Calculated properties

According to PBEsol, In₃AlN₃P in Cm, monoclinic has an E_f of -0.23 eV/atom.
When unstrained InSb (F-43m) is measured, the volume is 33.85 Å³/atom (diffraction). At the PET-OMAD-S+D3(BJ) (machine-learned potential) level, zinc-blende InSb in F4̄3m, cubic (+2% [110] uniaxial strain) shows a mean atomic volume of 33.6 Å³ per atom.
At the PBEsol level, ZrAlGa2 in P4/mmm shows a mean atomic volume of 16.7 Å³ per atom.
At the r2SCAN+D4 level, Al2Te3Se2 in Cm shows a mean electronic dielectric constant ε_∞ of 10.51 and a long-wavelength index of refraction (isotropic average) of 3.241.
According to rMS-RPBEl, BaPdPO₆ in P312, trigonal has a calculated E_g of 0.00 eV.
At the SevenNet-l3i5+D3(BJ) (machine-learned potential) level, BaSrCa₂Si₂ in Pmn2₁, orthorhombic shows an E_f of -0.48 eV/atom.
At the MACE-MPA-0 (machine-learned potential) level, Pb2Si3C4Ge in I-4m2 (on the lattice of Sn2Si3C4Ge) shows a frequency of the lowest Γ-point optical mode (negative values denote imaginary frequencies) of 36.71 cm⁻¹.
At the PBEsol level, Ta₄W in R3̄m, rhombohedral (remark: without LO-TO splitting) shows a top zone-centre optical mode of 175 cm⁻¹.
At the vdW-DF2 level, InAl3N2As2 in P3m1 (-0.5% biaxial strain in the (11-20) plane) shows a mean atomic volume of 19.0 Å³ per atom.
At the PET-MAD-S 1.6 (machine-learned potential) level, Cs₂PbF₆ in P3̄m1, trigonal (at 6 GPa) shows a mean atomic volume of 17.0 Å³ per atom.
At the PET-OMAD-S (machine-learned potential) level, TiGaAl in P6̄m2, hexagonal shows a frequency of the lowest Γ-point optical mode (negative values denote imaginary frequencies) of 113.9 cm⁻¹.
At the r²SCAN level, Mn2HgSeTe2 in Cm (remark: not the ground state) shows a mean atomic volume of 30.9 Å³ per atom.
At the PET-OMat-S (machine-learned potential) level, Nd2AuZnSi2 in P-6m2 (at 4 GPa) shows a mean atomic volume of 21.0 Å³ per atom.
According to PBEsol, ordered Mg₀.₇₅Zn₀.₂₅Au in P4/mmm, tetragonal has an intrinsic resistivity at 300 K of 7.7 uOhm cm.
At the HSEsol level, D022 NbAl₃ in I4/mmm, tetragonal shows a D(E) averaged from about 0.4 eV below to about 0.4 eV above E_F of 0.123 states/eV per atom and a maximum zone-centre vibrational frequency of the computational cell of 392.8 cm⁻¹.
At the MACE-MPA-0 (machine-learned potential) level, ZnAc2O4 in I4/mmm shows a Voigt–Reuss–Hill shear modulus of 57.32 GPa, an E_VRH of 149.5 GPa, an elastic modulus C11 of 208.8 GPa, an elastic modulus C12 of 75.90 GPa, an elastic modulus C13 of 89.79 GPa and an elastic modulus C33 of 214.2 GPa.